Computed values

When Ni$_4$W$_3$ [I4/mmm] is calculated with EAM (force field) (remark: doubtful: it relaxed to a cell whose proportions differ from the given one's by over 8%), the volume per atom is 13 Å³/atom.

We ran GGA-PBEsol on InSeO₃F [P1̄] and found that its volume per atom is 14 Å³/atom.

When PtPd$_2$B$_2$ [C2] is calculated with GGA-PBEsol, the volume per atom is 12 Å³/atom.

We ran LDA on SnGe$_3$Te$_4$ [Pmmm] (P = 1 GPa) and found that its volume per atom is 27 Å³/atom.

When CoCuS$_2$ [P6$_3$/mmc] is calculated with r²SCAN, the volume per atom is 16 Å³/atom.

When PuNaCO₅ [P6₃/mmc] is calculated with GGA-PBEsol, the volume per atom is 13 Å³/atom.

We ran r²SCAN on foordite (Nb$_2$SnO$_6$) ((001)-plane biaxial strain: +3%) and found that its volume per atom is 14 Å³/atom. As measured, unstrained Nb2SnO6 (C2/c) has a volume of 12.87 Å³/atom (diffraction).

We ran vdW-DF3-opt1 on GaB3N2As2 [P-6m2] and found that its volume per atom is 17 Å³/atom.

We ran SevenNet-l3i5+D3(BJ) (machine-learned potential) on C$_6$H$_4$S$_4$ [P$\bar{1}$] (P = 3 GPa) (remark: doubtful: it relaxed to a cell whose proportions differ from the given one's by over 8%) and found that its volume per atom is 12 Å³/atom. When C6H4S4 (P-1) at ambient pressure is measured, the volume is 14.46 Å³/atom (100 K, diffraction).

When PtPd$_5$Co$_6$Fe$_4$ [P$\bar{1}$] is calculated with EAM (force field), the volume per atom is 13 Å³/atom.

We ran r²SCAN on Bi$_2$LiK$_4$Cs [P3m1] and found that its volume per atom is 44 Å³/atom.

We ran vdW-DF-cx on In$_6$CoLa [P4/mmm] and found that its volume per atom is 24 Å³/atom.